compound  space group  case  functional  remark  electron affinity [eV]  experiment
SnGeN2  No. 46  (010) surface plane, film 7.7 angstroms in thickness  HSE06+D3(BJ)  -  3.0  -
InGaS2  No. 160  atomically thin sheet, 1L  HSE06@PBE  doubtful  4.2  -
Mg4ZnO5  No. 12  (100) surface plane, film 12.9 angstroms in thickness  DFT-PBEsol  -  4.0  -
InGaAlAs3  No. 44  (010) surface plane, film 10.3 angstroms in thickness  DFT-PBEsol  -  4.3  -
alpha-GeS  -  atomically thin sheet, 3-layer slab  DFT-HSE06  -  3.3  GeS (Pnma): electron affinity 4.11 eV (photoemission ionisation energy minus band gap)
LaCuOSe  No. 129  (100) surface plane, film 8.0 angstroms in thickness  DFT-PBEsol  -  2.3  -
BAlN2  No. 156  (11-20) surface plane, film 5.7 angstroms in thickness  DFT-PBEsol  -  2.8  -
HfTiN2Cl2  No. 11  atomically thin sheet, 2-layer slab  DFT-HSE06  -  4.8  -
ZnSiN2  No. 156  (11-20) surface plane, film 9.2 angstroms in thickness  RPBE  -  3.7  -
GeSiCSn  No. 156  (11-20) surface plane, film 3.7 angstroms in thickness  DFT (LDA)  -  4.3  -
In3Al2P5  I-4m2  (100) surface, 4.0 Å film  DFT-PBE  -  3.8  -
SnO2  No. 164  atomically thin sheet, 3-layer slab  PBE+D3(BJ)  -  6.2  SnO2 (P42/mnm): electron affinity 4.8 eV
ferroelectric NaNO2  -  (100) surface plane, film 3.5 angstroms in thickness  PBE+D2  -  2.9  -
LaSO  No. 64  (110) surface plane, film 8.0 angstroms in thickness  HSE06@PBE  -  1.4  -
zinc-blende GaN  F-43m  (110) surface, 11.1 Å film  PBE+D3(BJ)  -  4.1  GaN (P63mc): electron affinity 4.1 eV (n-type)
LiNH2O3  P21/c  sheet, 2 layers  DFT-r2SCAN  -  3.1  -